We ran r²SCAN on Ru2CuAl6 (space group C2/c) (-1% uniaxial strain along [010]) and found that its volume per atom is 16.4 Å^3/atom.
When BaYCu2Ga2 (space group P-3m1, trigonal) is calculated with vdW-DF-cx, the volume per atom is 22.2 Å^3/atom.
When MgMnCu2N (space group P4/mmm, tetragonal) is calculated with LAK (remark: not the ground state; doubtful), the volume per atom is 13.1 Å^3/atom.
We ran EAM (force field) on Fe9CoPt2 (space group C2/m, monoclinic) (+3% biaxial strain in the (001) plane) and found that its volume per atom is 11.9 Å^3/atom.
We ran EAM (force field) on Ni2Cu (space group P-3m1, trigonal) (-0.75% biaxial strain in the (0001) plane) and found that its volume per atom is 11.1 Å^3/atom.
We ran r²SCAN on YHfFe2CGe2 (space group Cm) (at 2.5 GPa) and found that its volume per atom is 14.6 Å^3/atom.
When rock-salt NpAs is calculated with GGA-PBEsol, the volume per atom is 23.2 Å^3/atom. As measured, it has a volume of 24.67 Å³/atom (diffraction).
We ran PET-OMat-S (machine-learned potential) on Fe5PtPdNi3 (space group Amm2, orthorhombic) and found that its volume per atom is 12.3 Å^3/atom.
We ran r²SCAN on RhIn2 (space group Fmmm, orthorhombic) and found that its volume per atom is 21.1 Å^3/atom.
We ran r²SCAN on TiPtGe (space group P21/m) and found that its volume per atom is 15.6 Å^3/atom.
When FePt9Cu2 (space group P4/mmm, tetragonal) is calculated with EAM (force field), the volume per atom is 13.9 Å^3/atom.
When Fe4Ni (space group I4/m) is calculated with GGA-PBEsol, the volume per atom is 11.1 Å^3/atom.